DFT results

- Zn5MgTe6 in P3m1: DFT (r2SCAN) calculated band gap 1.83 eV
- Li8Se3SO16 in P2: DFT-PBEsol electron effective mass 0.79 electron masses
- Ga5PtZr3 in P-62m: SCAN+rVV10 formation energy -0.83 eV per atom
- ordered Hg0.4Mg0.6S0.8Se0.2 in R3m: EV93 hole mass (harmonic mean over directions) 0.442 m_e
- ScPtCo2 in P4/mmm, spins up-up-down-down: hybrid DFT (HSE06) largest spin moment on one atom 1.768 μB
- Al4Se3S2 in C2/m, on the lattice of In4Se3S2: DFT (r2SCAN) mean distance to the nearest neighbour 2.484 Å, mean distance from the Al site to its 6 nearest neighbours 2.811 Å
- delafossite silver aluminate in R-3m, -2.4% uniaxial strain along [1-100]: DFT (r2SCAN) energy relative to the unstrained cell 6.187 meV/atom, uniaxial stress, positive in tension -7.386 GPa
- Au8Mo in I4/mmm, on the lattice of MoIr8: DFT-PBEsol mean distance to the nearest neighbour 2.690 Å, mean distance from the Au site to its 12 nearest neighbours 2.716 Å
- CdY2Cu2 in P4/mbm, on the lattice of MgY2Cu2: HSE03 density of states within about 0.2 eV of the Fermi level 0.847 states/eV per atom
- theta-TaN in P-6m2, -3.6% biaxial strain in the (10-10) plane: hybrid DFT (HSE06) (remark: doubtful) calculated smallest direct gap 0.651 eV
- CuSc5Se6S2 in R3m: BLYP electron effective mass 0.80 electron masses
- Li2Ba2AsBi in P-6m2, on the lattice of Li2Ba2SbBi: WC electron effective mass 0.10 electron masses
- C2H6Cl2SO in P21: r²SCAN+D3(BJ) (remark: without LO-TO splitting) highest zone-center phonon 3176 cm⁻¹
- Cu3Pt2Co in Pmmm, +1% biaxial strain in the (001) plane: DFT-PBEsol density of states within about 0.2 eV of the Fermi level 0.731 states/eV per atom, spin polarisation near the Fermi level -47.85 %, largest spin moment on one atom 1.868 μB, orbital moment of the most magnetic element 0.023 μB, energy relative to the unstrained cell 2.604 meV/atom, mean in-plane stress, positive in tension 3.426 GPa
- lead cobalt tungstate in C2/m: DFT (r2SCAN) lattice constant a 9.639 Å, lattice constant b 5.665 Å, lattice constant c 5.733 Å, density 9.895 g/cm³, mean distance to the nearest neighbour 2.078 Å, β of the conventional cell 126.1 °; vs measured: b = 5.678 Å (250 K, neutron powder diffraction, on the paper's own axes)
- SnTa2O6 in C2/m, -2.4% biaxial strain in the (001) plane, other dimensions held: DFT (r2SCAN) hole mass (harmonic mean over directions) 1.539 m_e, energy relative to the unstrained cell 16.93 meV/atom, mean in-plane stress, positive in tension -7.657 GPa
- Pb3CdSSe3 in Amm2, Amm2 order: hybrid DFT (HSE06) onset of strong absorption (10 per μm) 2.025 eV, reflectance at 589 nm 43.75 %, refractive index at 589 nm 4.817, extinction coefficient at 589 nm 0.646, refractive index at 193 nm 0.904, extinction coefficient at 193 nm 1.554
- PdPtNi6 in Fm-3m: PET-OMat-S (machine-learned potential) volume 12.1 Å³ per atom
- AgCuRb4P2 in Cm: PET-OMat-S (machine-learned potential) formation energy -0.30 eV per atom
- Sn2Ir5 in P4/mmm: DFT-PBEsol volume 16.8 Å³ per atom
- BiFe2SbO8 in Immm: DFT (r2SCAN) volume 11.6 Å³ per atom
- Cu5AgNi2 in C2/m, +2% biaxial strain in the (010) plane, other dimensions held: DFT-PBEsol spin polarisation near the Fermi level -5.45 %, largest spin moment on one atom 0.090 μB, mean in-plane stress, positive in tension 6.950 GPa
- Cd3Pb2SeTe4 in I4mm: DFT (LDA) (remark: doubtful: it includes the strain energy of another functional's geometry) formation energy -0.26 eV per atom
- Tm3PbB in Pm-3m: DFT-PBEsol density of states within about 0.2 eV of the Fermi level 4.993 states/eV per atom, spin polarisation near the Fermi level -84.63 %, largest spin moment on one atom 1.450 μB
- ordered Bi2S0.5Te2.5 in Cm, +2.25% shear strain between [010] and [001]: rev-vdW-DF2 (remark: doubtful: the gap is so narrow that the bands may be inverted) hole mass (harmonic mean over directions) 0.123 m_e
- α-cobalt in P63/mmc, -0.8% uniaxial strain along [1-100]: TM volume 10.4 Å³ per atom; vs measured: unstrained Co (P63/mmc): volume 11.07 Å³/atom (diffraction)
- beta-beryllium oxide: hybrid DFT (HSE06) calculated smallest direct gap 9.222 eV, hole mass (harmonic mean over directions) 1.120 m_e, median energy of the optical transitions 16.48 eV; vs measured: BeO (P63mc): band gap 10.6 eV
- YSc4Ni5 in P4/mmm: DFT (r2SCAN) formation energy -0.45 eV per atom
- Mo3Ni2O8 in P63mc, +2% biaxial strain in the (0001) plane: DFT-PBEsol (remark: doubtful: this method may have relaxed the cell to another structure than the given one) magnetic moment 0.29 μB per atom
- CoPdNi2Si4 in Pm, -3% biaxial strain in the (001) plane: MS-B86bl calculated band gap 0.00 eV
- zirconium ditelluride in I-42d: HLE16 calculated smallest direct gap 1.317 eV
- Cu4Co in P42/m: DFT-PBEsol magnetic moment 0.26 μB per atom